ordered Mg$_{0.25}$Zn$_{0.75}$O (Pmm2), neutral Mg vacancy (V$_\text{Mg}$), 32-atom simulation cell, -1% equibiaxial strain parallel to (001) by r²SCAN -> theoretical width of the largest electronic gap close to E$_{F}$ 1.722 eV, theoretical occupied-unoccupied gap 0.000 eV [lab value: Mg0.25Zn0.75O (alloy, wurtzite, P63mc): band gap 3.8 eV (film, 300 K, optical absorption)]
BaAl$_{2}$B$_{2}$O$_{7}$ (R32) by GGA-PBE -> formation energy from the elements -2.87 eV per atom
ordered InP$_{0.5}$Sb$_{0.5}$ (R3m), Pb substitutional on In (Pb$_\text{In}$) (next to 3 P and 1 Sb), 1 out of 14 by GGA-PBE (remark: doubtful) -> density of states N(E) averaged over approximately E$_{F}$ ± 0.4 eV 0.151 states/eV per atom
Bi$_{5}$SbTe$_{9}$, neutral Te vacancy (V$_\text{Te}$) (site 5 of 9) in a sheet, 30-atom simulation cell by LAK -> ionization potential (IP) 5.00 eV
AgCu$_{4}$Al$_{5}$ (Cm), neutral Al-on-Cu antisite defect (Al$_\text{Cu}$) (next to 7 Al and 4 Cu), relative to the pure elements, supercell of 30 atoms by r²SCAN (remark: doubtful: it includes the strain energy of another functional's geometry) -> defect formation energy 1.09 eV
IrCoAl$_{2}$ (110) (Fm$\bar{3}$m), 12.4 Å thick film by RPBE -> density of states N(E) averaged over approximately E$_{F}$ ± 0.2 eV 0.410 states/eV per atom
FeCo$_{4}$ (I4/mmm) by GGA-PBEsol -> formation energy from the elements 0.03 eV per atom
InAl2 (P-3m1) by GGA-PBE -> density of states N(E) averaged over approximately E$_{F}$ ± 0.4 eV 0.449 states/eV per atom